When CaPd2Au4 (space group I4/mmm) is calculated with r2SCAN, the volume per atom is 19 A^3/atom.
We ran r2SCAN+rVV10 on Dy<sub>3</sub>Rh<sub>2</sub>In<sub>3</sub> (space group Cmcm, no. 63) and found that its volume per atom is 23 A^3/atom.
When spinel ZnFe<sub>2</sub>O<sub>4</sub> (space group Fd-3m, no. 227) is calculated with HSE06, the volume per atom is 11 A^3/atom. Experiment gives it a volume of 10.74 Å³/atom (diffraction).
We ran r2SCAN on trirutile Fe<sub>2</sub>TeO<sub>6</sub> and found that its volume per atom is 11 A^3/atom. In the lab, it shows a volume of 10.69 Å³/atom (diffraction).
We ran r2SCAN on CaZrTeO<sub>6</sub> (space group P312, no. 149) and found that its volume per atom is 14 A^3/atom.
When TiAlGe (space group Cmcm, no. 63) is calculated with r2SCAN, the volume per atom is 16 A^3/atom.
When LiGaS2 (space group Pna21) is calculated with r2SCAN+rVV10, the volume per atom is 20 A^3/atom. In experiments on it, the volume is 19.90 Å³/atom (diffraction).
When CdInSbTe (space group Pmn2<sub>1</sub>, no. 31) is calculated with r2SCAN+rVV10, the volume per atom is 35 A^3/atom.
When CaAuP (space group P6<sub>3</sub>/mmc, no. 194) is calculated with r2SCAN, the volume per atom is 21 A^3/atom. In the lab, it shows a volume of 20.47 Å³/atom (diffraction).
When PdSnAs (space group P2<sub>1</sub>/c, no. 14) is calculated with r2SCAN, the volume per atom is 20 A^3/atom.
When SmMoO<sub>4</sub>F (space group P2<sub>1</sub>/c, no. 14) is calculated with HSE06, the volume per atom is 15 A^3/atom.
When Na5Cu3(HAsO4)(AsO4)3 (space group P1) is calculated with r2SCAN+U, the volume per atom is 12 A^3/atom.
When Li<sub>5</sub>Fe<sub>3</sub>Sb<sub>2</sub>O<sub>10</sub> (space group P1, no. 1) is calculated with r2SCAN+U, the volume per atom is 10 A^3/atom.
We ran revTPSS on tetragonal Fe<sub>2</sub>B (space group I4/mcm, no. 140) and found that its volume per atom is 9 A^3/atom. When it is measured, the volume is 9.24 Å³/atom (diffraction).
We ran r2SCAN+U on GaVO<sub>4</sub> (space group Cmcm, no. 63) and found that its volume per atom is 11 A^3/atom.
When Sc2ZrN2 (space group Immm) is calculated with r2SCAN, the volume per atom is 14 A^3/atom.
We ran HSE06+D3 on Bi<sub>3</sub>In<sub>5</sub>Se<sub>12</sub> (space group Ia-3d, no. 230) and found that its volume per atom is 27 A^3/atom.
When K<sub>2</sub>Mo<sub>3</sub>O<sub>10</sub> (space group C2/c, no. 15) is calculated with r2SCANh, the volume per atom is 16 A^3/atom. When it is measured, the volume is 16.02 Å³/atom (diffraction).
We ran r2SCAN+rVV10 on La3GaO (space group Pm-3m) and found that its volume per atom is 25 A^3/atom.
We ran r2SCAN+U on sarcopside-type Ni<sub>3</sub>(PO<sub>4</sub>)<sub>2</sub> and found that its volume per atom is 11 A^3/atom. Experimentally, it has a volume of 10.65 Å³/atom (diffraction).
When Ba<sub>9</sub>Nb<sub>2</sub>O(CN<sub>2</sub>)N<sub>8</sub> (space group P-1, no. 2) is calculated with r2SCAN+rVV10, the volume per atom is 20 A^3/atom. In experiments on it, the volume is 20.44 Å³/atom (diffraction).
We ran r2SCANh on Mg2Si (space group Fm-3m) and found that its volume per atom is 21 A^3/atom. As measured, Mg2Si (Fm-3m) has a volume of 21.22 Å³/atom (diffraction).
When Ca<sub>3</sub>MgSe<sub>4</sub> (space group Pm-3m, no. 221) is calculated with r2SCAN+rVV10, the volume per atom is 25 A^3/atom.
When MgHgSe<sub>2</sub> (space group I-42d, no. 122) is calculated with r2SCAN, the volume per atom is 28 A^3/atom.
We ran PBEsol on cubic Nb<sub>3</sub>Sn and found that its volume per atom is 18 A^3/atom. When Nb3Sn (Pm-3n) is measured, the volume is 18.64 Å³/atom (diffraction).
We ran r2SCAN on Nb4ZnSi (space group P4/mcc) and found that its volume per atom is 16 A^3/atom.
When AsO2 (space group Pnma) is calculated with HSE06+D3, the volume per atom is 13 A^3/atom. Experimentally, it has a volume of 13.63 Å³/atom (diffraction).
We ran r2SCAN on MgPd (space group P4/mmm, no. 123) and found that its volume per atom is 16 A^3/atom. When MgPd (Pm-3m) is measured, the volume is 15.78 Å³/atom (diffraction).
When wülfingite (Zn(OH)<sub>2</sub>) is calculated with r2SCAN+D4, the volume per atom is 10 A^3/atom. Experiment gives it a volume of 10.66 Å³/atom (120 K, diffraction).
We ran r2SCAN on FeRh (space group R-3m, no. 166) and found that its volume per atom is 13 A^3/atom. Experimentally, FeRh (Pm-3m) has a volume of 13.41 Å³/atom (diffraction).
We ran r2SCAN on In<sub>3</sub>GaO<sub>6</sub> (space group R3, no. 146) and found that its volume per atom is 12 A^3/atom.
When Sr<sub>2</sub>GaTaO<sub>6</sub> (space group I4/m, no. 87) is calculated with r2SCAN, the volume per atom is 12 A^3/atom. When it is measured, the volume is 12.27 Å³/atom (298 K, diffraction).